Simulation summary

Crystal	Symmetry	observed	Functional	Atomic volume [Å^3/atom]
ThRhSn	P-62m	-	DFT (r2SCAN)	22.6
NaIrP2O7	P-31c	-	DFT (r2SCAN)	12.5
RbSnF3	Pmmn	RbSnF3 (P21/c): volume = 20.64 Å³/atom (296 K, diffraction)	r2SCAN+rVV10	20.7
RbAlS2	I4/mcm	-	r2SCAN+rVV10	24.4
NbP	I4_1md	-	r2SCAN+rVV10	15.9
Ra2LuSbO6	Fm-3m	-	DFT (r2SCAN)	15.1
Tl2CdAs2Te5	R3m	-	DFT (r2SCAN)	31.9
Ce2SbON	Cmme	-	DFT (r2SCAN)	20.1